DFT results

Ti6Fe2CoIr3 (I4mm) by r2SCAN+rVV10 (remark: doubtful: it includes the strain energy of another functional's geometry) → formation enthalpy -0.66 eV atom⁻¹
lead tin selenide Pb3SnSe4 (C2/m), (010) surface, 8.6 Å film by hybrid DFT (HSE06) → computed smallest direct gap 1.542 eV
Sb6STe8 (Cm) by r2SCAN+D3(BJ) → formation enthalpy -0.14 eV atom⁻¹
magnesium titanium nitride MgTiN2 (R-3m), (10-10) surface, 5.2 Å film by DFT-LDA (remark: doubtful: it includes the strain energy of another functional's geometry) → surface energy 3.11 J/m^2
paramontroseite VO2 (Pnma) by SevenNet-0 (machine-learned potential) (remark: doubtful: it relaxed to a cell whose proportions differ from the given one's by over 8%) → volume 11.4 Å3/atom [lab value: volume = 11.21 Å³/atom (diffraction)]
niobium telluride Nb5Te4 (I4/m) by MS1 (remark: doubtful: it includes the strain energy of another functional's geometry) → formation enthalpy -0.44 eV atom⁻¹
AgCu2Al (Pmmn), (100) surface, 6.4 Å film by DFT (PBEsol) (remark: doubtful) → mean density of states in a window of roughly ±0.2 eV centred on EF 0.440 states/eV per atom
copper bismuth oxide Cu7BiO12 (Im-3), neutral O-site vacancy, 40-atom cell by DFT (PBEsol) → mean density of states in a window of roughly ±0.4 eV centred on EF 0.516 states/eV per atom
Ti10Al3Sb3 (P-62m), neutral Sb-on-Al antisite, 32-atom cell by hybrid DFT (HSE06) → mean density of states in a window of roughly ±0.4 eV centred on EF 0.517 states/eV per atom
cesium zinc arsenide CsZnAs (C2/m), (010) surface, 10.4 Å film by TM → conduction band minimum below the vacuum level 2.22 eV
sodium platinum telluride Na2PtTe2 (Cmc21), I incorporated on the Te sublattice (5-fold site), 1 in 12 by DFT (PBEsol) → computed widest gap in the density of states around EF 0.589 eV, computed occupied-unoccupied gap 0.000 eV
intermetallic Ba4AuAg2 (C2/m), (010) surface, 12.0 Å film by DFT (r2SCAN) → ⟨dNN⟩ 3.142 angstrom, extent of the slab's atomic coordinates along the surface normal 9.998 angstrom, minimum nearest-neighbour distance 2.864 angstrom
CaCO3 (P-1), (001) surface, 6.2 Å film by hybrid DFT (HSE06) → surface energy 0.35 J/m^2 [lab value: CaCO3 (R-3c): surface energy = 0.23 J/m² (single crystal, solid-vapour)]
orthorhombic Mo2C, Si incorporated on the C sublattice, 1 in 8 by DFT (PBEsol) → mean density of states in a window of roughly ±0.4 eV centred on EF 0.595 states/eV per atom
palladium sulfide Pd3S (Cmcm) by DFT (r2SCAN) → mean density of states in a window of roughly ±0.4 eV centred on EF 0.495 states/eV per atom
intermetallic BaMg2Ag2Ga2 (R-3m), (10-11) surface, 11.6 Å film by optB88-vdW (remark: doubtful: it includes the strain energy of another functional's geometry) → surface energy 0.94 J/m^2
Cr3N (P312), neutral Cr vacancy, 24-atom cell, N-rich by PET-MAD-S 1.6 (machine-learned potential) → formation energy 1.50 eV
Ba2SrB2O6 (C2/m), neutral Ba vacancy, 33-atom cell, from the pure elements by DFT (PBEsol) → formation energy 7.85 eV
hexagonal GdH3 (P-3c1), neutral H-site vacancy (12-fold site), 24-atom cell by DFT (r2SCAN) → mean density of states in a window of roughly ±0.4 eV centred on EF 0.041 states/eV per atom, total spin moment ms of the cell 42.99 μB, largest single-site spin moment (m_max) 6.860 μB
intermetallic Ti2TaZn6 (P6/mmm), (10-10) surface, 18.9 Å film by optPBE-vdW → work function φ 4.82 eV
Hf3S4Se2 (P31m), nanosheet, 1 layer by HSE06+D3 → computed smallest direct gap 2.545 eV
intermetallic Sc6Au5Ga (C2/m), neutral Au-site vacancy (8-fold site), 36-atom cell, from the pure elements by hybrid DFT (HSE06) (remark: doubtful: it includes the strain energy of another functional's geometry) → formation energy 1.80 eV
Sb2H8IBr (P4mm) by vdW-DF3-opt2 → direction-averaged hole mass mh (harmonic mean) 0.554 m_e, Voigt–Reuss–Hill shear modulus 9.53 GPa, VRH Young's modulus 24.46 GPa, largest normal-mode wavenumber at the simulation cell's Brillouin-zone center 1905 cm-1, ΔH_mix relative to SbH4Br (P4/nmm) and SbH4I (P4/nmm) 4.970 meV per atom, VRH Poisson's ratio 0.283
chalcopyrite ZnSnAs2 (I-42d) by HSEsol → volume 24.6 Å3/atom [lab value: volume = 25.04 Å³/atom (diffraction)]